| crystal | space group | functional | result | expt. |
|---|---|---|---|---|
| NaBi₃O₄I₂ | Amm2 | HSE06 | calculated smallest direct band-gap energy E_g,dir 3.10 eV | - |
| KBiHf2O6 | R3 | HSE06 | calculated smallest direct band-gap energy E_g,dir 4.90 eV | - |
| rhombohedral perovskite CsGeI₃ | - | HSE06 | calculated smallest direct band-gap energy E_g,dir 1.41 eV | band gap = 1.6 eV |
| Hg3W7As2S12 | P-6 | HSE06 | calculated smallest direct band-gap energy E_g,dir 1.63 eV; mass per unit volume 4.76 g/cm³; E_hull (compound itself excluded from the hull) 30 meV atom⁻¹ | - |
| Li₂PbGeS₄ | I4̄2m | HSE06 | calculated smallest direct band-gap energy E_g,dir 3.09 eV; calculated band gap in the presence of spin-orbit coupling 2.19 eV | band gap = 2.41 eV |
| cesium indium sulfide (CsInS₂) | C2/c | HSE06 | calculated smallest direct band-gap energy E_g,dir 3.53 eV | - |
| Th3P4-type Th₃As₄ | - | HSE06 | calculated smallest direct band-gap energy E_g,dir 0.78 eV; mass per unit volume 9.51 g/cm³; E_hull (compound itself excluded from the hull) -113 meV atom⁻¹ | band gap = 0.43 eV (experimental value quoted from the Gmelin handbook) |
| Tl₃OCl | R3̄ | HSE06 | calculated smallest direct band-gap energy E_g,dir 1.95 eV; mass per unit volume 7.58 g/cm³ | - |